ZrMn2 (P63/mmc): calculated and measured properties

Formation energy
- calculated, r²SCAN: -0.171 eV/atom
- experiment: -74.1 kJ/mol, or -0.256 eV/atom (formation enthalpy, powder, high-temperature direct synthesis calorimetry)
- experiment: -66.6 kJ/mol, or -0.2301 eV/atom (formation enthalpy, high-temperature drop calorimetry)

Bulk modulus
- calculated, r²SCAN: 85 GPa
- experiment: 150 GPa (powder, high-pressure X-ray diffraction)